Simulation summary

Fe2CoNi [P2/m], -2.4% biaxial strain in the (100) plane | AM05 | electronic DOS in a window of about ±0.2 eV centered on the Fermi energy: 1.019 states/eV per atom | spin polarization around the Fermi energy: -67.44 % | largest local magnetic moment (spin contribution): 2.567 μ_B
Hg2PbP2 [P-4m2] | vdW-DF-cx | electronic DOS in a window of about ±0.2 eV centered on the Fermi energy: 0.467 states/eV per atom
ZrVN2 [P-3m1], -4.5% biaxial strain in the (0001) plane, other dimensions held | r2SCAN | electronic DOS in a window of about ±0.2 eV centered on the Fermi energy: 0.558 states/eV per atom | mean Fermi velocity ⟨vF⟩: 3.829 10⁵ m/s
Gd2SeP [R-3m], +0.5% equibiaxial strain in (0001) | PBEsol (remark: doubtful) | electronic DOS in a window of about ±0.2 eV centered on the Fermi energy: 0.532 states/eV per atom
TaNb4N5 [C2/m], 10 GPa | optB88-vdW | electronic DOS in a window of about ±0.2 eV centered on the Fermi energy: 0.400 states/eV per atom
BaFe2S4 [I4/m] | LAK (remark: doubtful: the average over energy may be far from the value at the Fermi level itself, and can even change the other way) | electronic DOS in a window of about ±0.2 eV centered on the Fermi energy: 0.691 states/eV per atom
HfCo2Si2 [I4/mmm] | PBEsol | electronic DOS in a window of about ±0.2 eV centered on the Fermi energy: 0.505 states/eV per atom | direction-averaged ωp: 4.459 eV | in-plane Drude plasma frequency: 3.714 eV | Drude ħω_p (c-axis component): 5.662 eV | ρ0λ averaged over transport directions: 12.22 10⁻¹⁶ Ω m² | product of resistivity and electron mean free path in the ab plane: 16.27 10⁻¹⁶ Ω m²
Heusler VNi2Sn | PBEsol (remark: not the ground state) | electronic DOS in a window of about ±0.2 eV centered on the Fermi energy: 1.146 states/eV per atom | mean Fermi velocity ⟨vF⟩: 2.027 10⁵ m/s | spin polarization around the Fermi energy: 47.88 % | largest local magnetic moment (spin contribution): 0.590 μ_B
VWS2Se2, two-dimensional crystal, in-plane uniaxial ε = +4%, ⊥ shortest lattice translation, other dimensions kept constant | PBEsol | electronic DOS in a window of about ±0.2 eV centered on the Fermi energy: 0.540 states/eV per atom | strain energy: 15.97 meV per atom | uniaxial stress (tension positive): 4.238 N/m
Cr3Mn3Pt2 [P-6m2], using the Mo3Mn3Pt2 cell parameters | PBEsol (remark: doubtful) | electronic DOS in a window of about ±0.2 eV centered on the Fermi energy: 1.101 states/eV per atom
CoAg [P-6m2] | PBE | electronic DOS in a window of about ±0.2 eV centered on the Fermi energy: 1.088 states/eV per atom | mean Fermi velocity ⟨vF⟩: 3.173 10⁵ m/s | spin polarization around the Fermi energy: -72.65 % | largest local magnetic moment (spin contribution): 1.870 μ_B
cubic vanadium carbide, -1% equibiaxial strain in (001) | PBEsol | electronic DOS in a window of about ±0.2 eV centered on the Fermi energy: 0.530 states/eV per atom | mean Fermi velocity ⟨vF⟩: 4.908 10⁵ m/s | strain energy: 4.592 meV per atom | average in-plane stress (tensile positive): -8.447 GPa
SnSi2CGe2 [Imm2] | r2SCAN | electronic DOS in a window of about ±0.2 eV centered on the Fermi energy: 0.219 states/eV per atom
WAg [Cmmm] | LDA | electronic DOS in a window of about ±0.2 eV centered on the Fermi energy: 0.628 states/eV per atom | mean Fermi velocity ⟨vF⟩: 5.903 10⁵ m/s
MnCo4Ni3 [P-4m2] | PBE | electronic DOS in a window of about ±0.2 eV centered on the Fermi energy: 1.025 states/eV per atom | spin polarization around the Fermi energy: -51.25 % | largest local magnetic moment (spin contribution): 3.009 μ_B
rock salt zinc sulfide [Fm-3m] | LDA (remark: doubtful) | electronic DOS in a window of about ±0.2 eV centered on the Fermi energy: 0.162 states/eV per atom
copper | r2SCAN+rVV10 | electronic DOS in a window of about ±0.2 eV centered on the Fermi energy: 0.282 states/eV per atom | mean Fermi velocity ⟨vF⟩: 11.53 10⁵ m/s | polycrystalline shear modulus in the Voigt-Reuss-Hill approximation: 60.18 GPa | Young's modulus (Voigt–Reuss–Hill average): 161.8 GPa | second-order elastic constant C11: 212.4 GPa | second-order elastic constant C12: 154.3 GPa [measured: shear modulus = 44 GPa (approximate value), Young's modulus = 120 GPa (hard drawn), C11 = 170 GPa (single crystal, 300 K, ultrasonic pulse-echo), C12 = 121.4 GPa (cubic, single crystal, 298 K)]
NiCu [Pm-3m] | PBEsol (remark: doubtful) | electronic DOS in a window of about ±0.2 eV centered on the Fermi energy: 1.198 states/eV per atom | spin polarization around the Fermi energy: -51.80 % | energy relative to the P-6m2 phase: 52.08 meV per atom
niobium dioxide, two-dimensional crystal | rev-vdW-DF2 | electronic DOS in a window of about ±0.2 eV centered on the Fermi energy: 0.734 states/eV per atom
PtNi3Si4 [Pm] | revTPSS | electronic DOS in a window of about ±0.2 eV centered on the Fermi energy: 0.277 states/eV per atom
CuCdS2 [C2/m] | LDA (VWN) | electronic DOS in a window of about ±0.2 eV centered on the Fermi energy: 0.330 states/eV per atom | mean Fermi velocity ⟨vF⟩: 5.459 10⁵ m/s
CsAgF3 [I4/mcm], -3.6% biaxial strain in the (100) plane, other dimensions held | PBE | electronic DOS in a window of about ±0.2 eV centered on the Fermi energy: 0.206 states/eV per atom | strain energy: 17.98 meV per atom | average in-plane stress (tensile positive): -4.419 GPa
Sb3AlAs4 [Pmm2] | LDA | electronic DOS in a window of about ±0.2 eV centered on the Fermi energy: 0.188 states/eV per atom
PbWS2Se2 [P2/m], using the SnWS2Se2 cell parameters | LDA | electronic DOS in a window of about ±0.2 eV centered on the Fermi energy: 0.368 states/eV per atom